First-principles data

TiSiGe (space group Pm) was studied in DFT-HSE06, where its theoretical band gap equals 0.00 eV.
Within DFT-r2SCAN, the (100) face of Rh2AgGa2 (space group P4/mbm) (film thickness 3.5 Å) is found to have a N(E) within ~0.2 eV of EF of 0.405 states/eV per atom.
Within DFT-PBEsol, the (010) face of NiAgIn2 (space group Imm2) (film thickness 8.6 Å) (remark: doubtful: the cells may differ in a second way, such as a distortion that only some of them made, so their differences needn't come from the stated change) is found to have a surface energy of 1.04 J/m^2.
Within DFT-PBEsol, the (10-10) face of Mn2AlO6 (space group P-31m) (film thickness 12.2 Å) is found to have a vacuum work function of 6.04 eV.
Within SevenNet-0 (machine-learned potential), TlCdSb (space group Pnma) is found to have an atomic volume of 30.4 Å^3/atom. When it is measured, the volume is 28.34 Å³/atom (diffraction).
Gd2Ge2O7 (space group C2/m) was studied in DFT-HSE06, where its theoretical maximum gap around the Fermi energy equals 5.630 eV, its theoretical gap between the highest occupied and lowest unoccupied levels equals 5.630 eV and its largest local spin magnetic moment μ_spin equals 6.927 μ_B.
Within DFT-HSE06, neutral B(i) in Ti2PtSi2 (space group P4/mbm) (30-atom simulation cell) is found to have a N(E) within ~0.4 eV of EF of 0.350 states/eV per atom.
Hf(In) (site 1 of 2) in In2GaAl3P6 (space group P3m1) (1-in-6 replacement) was studied in DFT-r2SCAN (remark: doubtful), where its net μ_spin per cell equals 0.495 μ_B and its largest local spin magnetic moment μ_spin equals 0.189 μ_B.
Ga(Al) (site 1 of 3) in PtCuAl6 (space group P4/mmm) (1-in-24 replacement) was studied in DFT-r2SCAN, where its lattice parameter along the a axis equals 3.954 Å, its c equals 7.639 Å, its average distance from the dopant site to its 12 nearest neighbors equals 2.852 Å and its change in average atomic volume equals 0.155 %.
Cd2Sn2PAs3 (space group C2) was studied in DFT-r2SCAN, where its lattice parameter along the a axis equals 13.35 Å, its lattice parameter b equals 6.104 Å, its c equals 6.074 Å, its density equals 5.395 g/cm3, its mean nearest-neighbor separation equals 2.578 Å and its β (conventional cell) equals 116.8 °.
Within DFT-PBEsol, MgPbSSe (space group P-6m2) is found to have an atomic volume of 23.0 Å^3/atom.
BaAu8Cu4 (space group C2/m) was studied in DFT-HSE06, where its N(E) within ~0.4 eV of EF equals 0.200 states/eV per atom.
Within PBEsol+SOC, Sc(Ca) in CaV2O5 (space group P21/m) (1-in-4 replacement) (remark: doubtful) is found to have a net μ_spin per cell of 0.012 μ_B, a largest local spin magnetic moment μ_spin of 1.138 μ_B and a highest atom-resolved orbital moment mL in absolute value of 0.017 μ_B.
Na2PtS2 (space group Cmc21) was studied in DFT-r2SCAN, where its atomic volume equals 20.0 Å^3/atom.
Within rev-vdW-DF2, Ir substituting for Co in CoSn2 (space group I4/mcm) (1 in 8) is found to have a N(E) within ~0.4 eV of EF of 0.533 states/eV per atom.
Sn(Al) in AlBiS2 (space group C2/m) (1-in-8 replacement) was studied in rVV10, where its N(E) within ~0.4 eV of EF equals 0.133 states/eV per atom.